Computed values

At the rigid-ion Morse (force field) level, Ca1 Ge2 O6 Sr1 in Pmma, orthorhombic (superlattice period 2 + 2) shows a volume of 10.9 Å³ per atom. According to GGA-PBEsol, As2 Cu2 Ge1 S2 Si1 in R3m, rhombohedral (superlattice period 1 + 1) has a volume of 19.3 Å³ per atom. According to SevenNet-0 (machine-learned potential), Ni3HgAlGa in Pmmm (1 + 1 superlattice) has a volume of 13.3 Å³ per atom. According to DFT-LDA, β-HgS in F-43m, cubic has a volume of 24.7 Å³ per atom. In experiments on it, the volume is 25.05 Å³/atom (diffraction).